DFT results

r²SCAN predicts that cubic Hf3N4 in I-43d has a theoretical smallest direct gap of 1.358 eV. In the lab, it shows a band gap of 1.8 eV (at an unstated temperature, by x-ray absorption and emission).

HSE06 predicts that alpha-CuAlCl4 (+3% shear deformation between [001] and [110]) has a theoretical smallest direct gap of 4.641 eV. Experimentally, unstrained CuAlCl4 (P-42c) has an optical gap of 4.39 eV (powder, diffuse reflectance).

TPSS predicts that a sheet of MoO3 (+1% biaxial strain in its plane) has a theoretical smallest direct gap of 2.787 eV.

HSE03 predicts that Sn3GeSi2 in P3m1 has a theoretical smallest direct gap of 0.319 eV.